| formula | space group | system | experimental value | method | volume [Å³ per atom] |
|---|---|---|---|---|---|
| Re₃Al | Fm-3m, cubic | - | - | PBEsol | 14.3 |
| indium(III) arsenide (InAs) | - | under 4 GPa | InAs (F-43m) at ambient pressure: volume = 27.79 Å³/atom (diffraction) | PBEsol | 26.5 |
| NbSnPb₂O₆ | P4/mmm, tetragonal | under 10 GPa | - | LDA | 12.5 |
| TaTi₂CrC₄ | Cmmm, orthorhombic | under uniaxial strain of +1% in the [001] direction | - | MACE-MPA-0 (machine-learned potential) | 9.9 |
| Li4NBr | P-43m | - | - | PET-OMat-S (machine-learned potential) | 20.7 |
| ordered TiSi₀.₇₅Ge₀.₂₅ | P2/m, monoclinic | - | - | PBE | 15.1 |
| Mo₂TiWTe₈ | Pmm2, orthorhombic | under uniaxial strain of +1.5% in the [100] direction | - | rev-vdW-DF2 | 25.7 |
| wurtzite indium(III) antimonide | - | - | InSb (F-43m): volume = 33.98 Å³/atom (diffraction) | PBE+D3 | 35.2 |
| Ga₂AgAs₂ | Cmmm, orthorhombic | - | - | LDA | 18.5 |
| Nb₂LiNaO₆ | R3, rhombohedral | - | - | r2SCAN | 11.4 |
| 3R-molybdenum diselenide | R3m, rhombohedral | +2% isotropic strain within the (0001) plane | - | PET-OMat-S+D3(BJ) (machine-learned potential) | 20.2 |
| elpasolite Cs2LiYCl6 | Fm-3m | at 6 GPa | Cs2LiYCl6 (Fm-3m) at ambient pressure: volume = 28.82 Å³/atom (diffraction) | PBE | 24.8 |